SiGe (space group P3m1), -1.5% uniaxial strain along [1-100] by GW (G₀W₀@PBEsol) -> computed band gap 0.69 eV [observed: Si0.5Ge0.5 (alloy, amorphous): optical gap 1.43 eV (film, hydrogenated a-Si,Ge:H, about 50 at.% Ge, magnetron sputtered, Tauc plot)]
LuS2 (space group P4/nmm) by DFT (PBE) (remark: doubtful: it includes the strain energy of another functional's geometry) -> formation energy -1.57 eV per atom
Na4PNF2 (space group P3m1), at 3 GPa by DFT (PBE) -> volume 15.4 Å³ per atom
WN2 (space group P-6m2), +2% uniaxial strain along [1-100] by DFT (PBEsol) -> lowest optical phonon at the zone centre (negative if imaginary) 550.8 cm⁻¹, mean electronic relative permittivity 13.73, long-wavelength refractive index (mean over directions) 3.705
Sn3N4 (space group P31c) by HSE06@PBE -> computed smallest direct gap 1.432 eV [observed: Sn3N4 (γ, spinel, Fd-3m): band gap 1.6 eV (direct, approximate)]
PbBr2 (space group Cmce), +3% biaxial strain in the (001) plane by DFT (LDA) -> volume 33.9 Å³ per atom [observed: unstrained PbBr2 (Pnma): volume 30.34 Å³/atom (diffraction)]
ordered Hf0.5Zr0.5C (space group P4/mmm) by DFT (r2SCAN) -> density of states within about 0.2 eV of the Fermi level 0.120 states/eV per atom, shear modulus (Hill average) 183.8 GPa, Young's modulus (Hill average) 439.7 GPa, elastic constant C11 482.9 GPa, elastic constant C12 130.3 GPa, elastic constant C13 110.7 GPa
ScTaP2 (space group P-3m1), +3% biaxial strain in the (0001) plane by DFT (PBEsol) -> lattice constant a 3.713 Å, lattice constant c 11.76 Å, density 6.806 g/cm³, mean distance to the nearest neighbour 2.559 Å, shortest distance from Sc to its first shell of neighbours 2.591 Å, longest distance from Sc to its first shell of neighbours 2.708 Å
MnTi2O4 (space group Fd-3m), +1% uniaxial strain along [001] by DFT (PBEsol) -> density of states within about 0.4 eV of the Fermi level 0.519 states/eV per atom, spin polarisation near the Fermi level -34.26 %, largest spin moment on one atom 4.079 μB, energy relative to the unstrained cell 0.306 meV/atom, uniaxial stress, positive in tension 1.055 GPa
NASICON-type Sn2RbP3O12, -0.8% uniaxial strain along [0001] by DFT (r2SCAN) -> volume 13.4 Å³ per atom [observed: unstrained Sn2RbP3O12 (R-3): volume 13.39 Å³/atom (293 K, diffraction)]
ordered Ga0.5Al0.5N (space group R3m), +2% biaxial strain in the (0001) plane by DFT (LDA) -> mean electron effective mass 0.23 electron masses
L12 ScIr3 (space group Pm-3m) by DFT (LDA) -> volume 14.4 Å³ per atom